DFT results

| Formula | Symmetry | Case | observed | Method | Remark | Maximum zone-center phonon frequency (no LO-TO splitting) [cm^-1] |
|---|---|---|---|---|---|---|
| AgCuAu2Sn2 | Cmcm | - | - | PBEsol | without LO-TO splitting | 204 |
| GeBi₂Te₄ | - | isolated sheet | - | PW91 | without LO-TO splitting | 145 |
| ZrNbPb₂O₆ | P4/mmm | lattice fixed to that of Pb₂NbTiO₆ | - | PBE | without LO-TO splitting | 749 |
| 2H-GaAgO₂ | - | -3.6% equibiaxial strain in (0001) | unstrained GaAgO2 (3-layer polytype, R-3m): highest zone-centre phonon 674 cm⁻¹ (powder, Raman) | PBE | without LO-TO splitting | 672 |
| Sc3LaC | Pm-3m | - | - | LDA | without LO-TO splitting | 397 |
| PtGe | F4̄3m | lattice fixed to that of SnGe | - | revPBE | without LO-TO splitting | 106 |
| GeZrSi₂O₈ | I4̄m2 | - | - | SevenNet-0 (machine-learned potential) | without LO-TO splitting | 1022 |
| NbYCS | R3m | - | - | PET-OMat-S (machine-learned potential) | without LO-TO splitting | 489 |
| akimotoite (MgSiO₃) | - | +3% biaxial (0001) strain at constant perpendicular cell length | unstrained MgSiO3 (R-3): highest zone-centre phonon 802 cm⁻¹ (powder, 293 K, Raman spectroscopy) | PBEsol | without LO-TO splitting | 728 |
| CdBe₄S₅ | I4̄m2 | - | - | SevenNet-0 (machine-learned potential) | without LO-TO splitting | 597 |
| CoTe2 | - | sheet | - | PBE | without LO-TO splitting | 193 |
| VHfN₂ | P4/mmm | - | - | PBE | not the ground state; without LO-TO splitting | 541 |
| InCl | Cmcm | +2.4% [010] uniaxial strain | - | PBEsol | without LO-TO splitting | 126 |
| HfS₂ | P6₃mc | - | HfS2 (P-3m1): highest zone-centre phonon 336 cm⁻¹ (single crystal, Raman scattering) | PBE+D3(BJ) | without LO-TO splitting | 333 |
| W₂SSeTe₂ | P3m1 | -1.5% equibiaxial strain in (0001) | - | SevenNet-0+D3(BJ) (machine-learned potential) | without LO-TO splitting | 334 |
| PbCa₂BaO | P4/mmm | +0.5% equibiaxial strain in (100) | - | SevenNet-0 (machine-learned potential) | without LO-TO splitting | 255 |